Calculated properties

We ran DFT (r2SCAN) on Co3Al2Si (P4/mmm) (no spin) and found that its mean atomic volume is 11.0 Å³/atom.
We ran DFT (PBEsol) on trigonal Mo4W5 (P-3m1, trigonal) and found that its average DOS within approximately ±0.2 eV of the Fermi level is 0.508 states/eV per atom.
When orthorhombic MgZn5S6 (C222, orthorhombic) (uniaxial [001] strain of -3%, laterally clamped) is calculated with evGW0@PBEsol, the absorption edge at α = 10 μm⁻¹ is 5.108 eV, the spectral reflectance at 589 nm is 15.14 %, the refractive index n (λ = 589 nm) is 2.274, the k (589 nm) is 0.000, the refractive index n (λ = 193 nm) is 3.026 and the k (193 nm) is 0.811.
As measured, As (R-3m) has a volume of 21.52 Å³/atom (299 K, diffraction). We ran vdW-DF3-opt2 on simple cubic As and found that its mean atomic volume is 20.0 Å³/atom.
We ran DFT (PBEsol) on La12Sn3Al (P4/mmm) (remark: without LO-TO splitting) and found that its highest phonon wavenumber at q = 0 (without LO–TO splitting) is 179 cm-1.
We ran DFT (PBEsol) on Mg3Pt2Sn2 (R-3m) and found that its heat of formation is -0.57 eV per atom.
Experiment gives unstrained Al4SiC4 (P63mc) a volume of 11.20 Å³/atom (298 K, diffraction). We ran PET-OMAD-S+D3(BJ) (machine-learned potential) on Al4SiC4 (P63mc) (-1% biaxial strain in the (0001) plane) and found that its mean atomic volume is 10.8 Å³/atom.
When trigonal AuCu4In3 (P3m1, trigonal) is calculated with DFT (r2SCAN), the mean atomic volume is 17.2 Å³/atom.
We ran DFT (PBEsol) on FeSi-type RuSi (P213, cubic) (uniaxial [110] strain of +2.4%, laterally clamped) and found that its E(ε) − E(0) is 8.741 meV atom⁻¹ and its stress along the uniaxial loading direction (positive for tension) is 8.805 GPa.
When monoclinic AgCdAlTe3 (Cm, monoclinic) (biaxial ε∥ = +1.6%, (001) plane) is calculated with DFT (r2SCAN) (remark: doubtful), the mh* (harmonic average over directions) is 0.270 m0.
When tetragonal GdMn2Si2 (I4/mmm, tetragonal) is calculated with optPBE-vdW, the mean atomic volume is 16.0 Å³/atom.
We ran DFT (r2SCAN) on tetragonal La2MnCo3P4 (P-4m2, tetragonal) and found that its heat of formation is -0.89 eV per atom.